DFT results

Ca8WMo15O32 (C2) by r2SCAN+U -> density 5.34 g/cm³, energy above competing phases 54 meV/atom
wurtzite MgSe (#186) by DD-RSH-CAM -> calculated band gap by DD-RSH-CAM 4.75 eV; vs experiment: MgSe (zinc blende, F-43m): band gap 4.05 eV (300 K)
TiAl31Bi16Sb16 (C2) by r2SCAN+rVV10 (remark: the magnetic order is undecided) -> largest atomic moment 0.94 μB, magnetisation 0.01 T
chromium gallium carbide Cr3GaC2 (#194) by GGA-PBEsol -> volume 10.0 Å³/atom
indium gallium aluminum nitride InGa12Al3N16 (#217) by r²SCAN -> volume 11.4 Å³/atom
magnesium hafnium chloride MgHfCl6 (#163) by a hybrid's calculation of manganese's light (HSE06 ΔSCF on r2SCAN+U's structure, scaled to measurement) -> energy of Mn²⁺'s emission 1.864 eV
manganese iron germanide Mn2Fe3Ge (#194), (11-22) facet by r²SCAN -> surface energy 1.79 J/m2
Ag-Zn compound Ag13Zn2 (#12) by r2SCAN+rVV10 -> shear modulus 31 GPa, Young's modulus 86 GPa
rubidium hafnium fluoride Rb2HfF6 (#164) by G0W0@r2SCAN -> calculated excess of the least direct gap over the band gap by G0W0, before the exciton 0.03 eV
magnesium cobalt germanide MgCo2Ge2 (#139) by r²SCAN -> net magnetic moment 0.00 μB/atom
chalcopyrite ZnSiAs2 by r2SCAN+rVV10 -> formation energy -0.27 eV/atom; vs experiment: formation enthalpy -92.9 kJ/mol
barium zinc sulfide BaZnS2 (#62) by r2SCAN+rVV10 -> bulk modulus 56 GPa
BaSeF (#12) by r2SCAN+rVV10 -> calculated band gap 2.15 eV
spinel Ni2GeO4, Vac_Ni^× by r²SCAN -> change of the net moment by a vacancy 0.40 μB
potassium bismuth oxide K3BiO4 (#2) by HSE -> calculated band gap 2.94 eV
BaGa2GeS6 (#1) by r²SCAN -> density 3.80 g/cm³, energy above competing phases -9 meV/atom, cohesive energy 4.03 eV/atom; vs experiment: BaGa2GeS6 (trigonal, R3): density 3.902 g/cm³ (calculated from lattice parameters, X-ray)
Tb2In3Pb3 (Pmmm) by r2SCAN+rVV10 -> volume 26.1 Å³/atom
SrLa3MgAlO8 (#38) by r²SCAN -> density 6.17 g/cm³, energy above competing phases 5 meV/atom, cohesive energy 6.43 eV/atom
nickel tin boride Ni20Sn3B6 (#225), (100) facet, spin-unpolarized by RPBE -> surface energy 1.68 J/m2
Zn2AuAlS4 (I-42m) by GGA-PBEsol -> shear modulus 27 GPa, Young's modulus 72 GPa
strontium copper fluoride SrCuF4 (#140) by r²SCAN -> density 4.45 g/cm³, energy above competing phases -11 meV/atom, cohesive energy 4.59 eV/atom
tantalum germanide Ta2Ge (#62) by r²SCAN -> bulk modulus 210 GPa
CuGa3As2Te2 (P-4m2) by r2SCAN+rVV10 -> energy of the cheapest swap of two unlike atoms 0.67 eV
hafnium titanium carbide HfTi5C3 (#12) by r²SCAN -> formation energy -0.74 eV/atom